Within r²SCAN, NiCu3 [Pm-3m] (on the lattice of NiPt3) (remark: doubtful) is found to have a near-Fermi-level density of states (DOS, window half-width ≈ 0.2 eV) of 0.611 states/eV per atom and an average band velocity magnitude at E_F of 3.710 10⁵ m/s.
marcasite-type RuN2 was studied in r2SCAN-L, where its mean atomic volume equals 9.1 Å^3/atom.
Within HSE06+BSE, AgAlS2 [R-3m] (-1.2% uniaxial strain along [1-100]) is found to have a refractive index at 589 nm including excitonic effects of 2.913. As measured, unstrained AgAlS2 (chalcopyrite, I-42d) has a refractive index of 2.3.
Within HSE06, IrPS [No. 198] is found to have a unit-cell edge length a of 5.638 Å, a D_calc of 9.460 g/cm³, an average nearest-neighbor distance of 2.220 Å, a minimum first-shell coordination distance d_min of P of 2.161 Å and a longest center-to-vertex distance in the P coordination polyhedron of 2.339 Å. Experiment gives IrPS (pyrite type) a density of 9.4 g/cm³ (298 K, X-ray density).
KTlGeCl5Br [No. 44] was studied in rSCAN, where its m_h* (harmonic average over directions) equals 1.233 m_0.
GaPbIO6 [P312] (+0.5% biaxial strain in the (0001) plane) was studied in GW (G0W0 from HSE06), where its calculated bandgap equals 4.39 eV.
ordered ZnCl1.5Br0.5 [No. 25] was studied in PET-OMat-S+D3(BJ) (machine-learned potential) (remark: without LO-TO splitting), where its highest Γ-point phonon frequency equals 299 cm^-1.
wurtzite BeS [P63mc] (-1% biaxial strain in the (0001) plane) was studied in GGA-PBEsol, where its mean atomic volume equals 13.9 Å^3/atom.
Mg2CdO3 [No. 139] was studied in PBEsol0, where its mean atomic volume equals 10.6 Å^3/atom.
Within bond-order (force field), ZnTe [No. 216] is found to have a mean atomic volume of 27.4 Å^3/atom. When ZnTe (F-43m) is measured, the volume is 28.08 Å³/atom (diffraction).
ZrVAs2 [No. 186] was studied in GGA-PBEsol (remark: not the ground state; without LO-TO splitting), where its highest Γ-point phonon frequency equals 288 cm^-1.
TiIrNiZn [No. 119] was studied in SevenNet-l3i5 (machine-learned potential), where its elastic constant C44 equals 66.16 GPa, its polycrystalline Poisson's ratio ν (Hill average) equals 0.397, its longitudinal wave speed c_L in a polycrystal equals 4.715 km s⁻¹, its v_t (polycrystal) equals 1.948 km s⁻¹ and its Debye temperature derived from elastic moduli equals 274.3 K.
NaRbTe [No. 216] was studied in PET-OMAD-S (machine-learned potential), where its longitudinal wave speed c_L in a polycrystal equals 2.408 km s⁻¹, its v_t (polycrystal) equals 0.878 km s⁻¹ and its Debye temperature derived from elastic moduli equals 85.49 K.
TaNiSi [No. 216] (at a pressure of 15 GPa) was studied in HSE06, where its near-Fermi-level density of states (DOS, window half-width ≈ 0.2 eV) equals 0.493 states/eV per atom and its average band velocity magnitude at E_F equals 5.268 10⁵ m/s.
Sn3SeS [No. 63] was studied in PET-OMat-S (machine-learned potential), where its lowest zone-centre optic mode frequency (negative when imaginary) equals -58.91 cm^-1.
AlSb3S2Se4 [Cm] was studied in GGA-PBEsol, where its E_form equals -0.29 eV/atom.
SrPt2Cu3 [No. 191] was studied in BEEF-vdW (remark: without LO-TO splitting), where its highest Γ-point phonon frequency equals 212 cm^-1.
Mg2CdSnS4 [No. 160] was studied in PET-MAD-S 1.6 (machine-learned potential), where its elastic constant C44 equals 38.54 GPa, its polycrystalline Poisson's ratio ν (Hill average) equals 0.276, its longitudinal wave speed c_L in a polycrystal equals 5.401 km s⁻¹, its v_t (polycrystal) equals 3.006 km s⁻¹ and its Debye temperature derived from elastic moduli equals 367.1 K.
Nb3Ru6Mn2Fe [No. 71] was studied in HSE06, where its net magnetization equals 1.18 μ_B/atom.
Within CHGNet 0.3.0 (machine-learned potential), Sc2Co3Ga [No. 166] (at a pressure of 5 GPa) is found to have a mean atomic volume of 13.7 Å^3/atom.
Within GGA-PBEsol, B2NP [No. 26] (remark: doubtful) is found to have an ε(0) of 10.9.
PtAs2 [Pa-3] was studied in PET-OMAD-S (machine-learned potential), where its E_form equals -0.52 eV/atom. Experiment gives it a formation enthalpy of -175.7 kJ/mol (powder, 298 K, torsion effusion decomposition pressures).
ScTiRuFe [No. 216] was studied in LDA, where its net magnetization equals 0.00 μ_B/atom.
Sn3S2BrCl [No. 8] was studied in r2SCAN-L (remark: doubtful: it includes the strain energy of another functional's geometry), where its E_form equals -0.68 eV/atom.